Q: What does HSE06+D3(BJ) give for monoclinic AsBrSe (No. 11)?
A: The volume is 25.3 Å3/atom.

Q: What does PET-OMat-S (machine-learned potential) give for tetragonal Cu2InO2ScTe2 (No. 99) (15 GPa)?
A: The volume is 15.4 Å3/atom.

Q: What does SevenNet-l3i5 (machine-learned potential) give for Er2In2S (R-3m)?
A: The volume is 25.6 Å3/atom.

Task: estimate the N12 result for ferroelectric lithium niobate (ε_biax = +0.5% in the (11-20) plane).
Answer: volume 10.5 Å3/atom
When unstrained LiNbO3 (R3c) is measured, the volume is 10.62 Å³/atom (300 K, diffraction).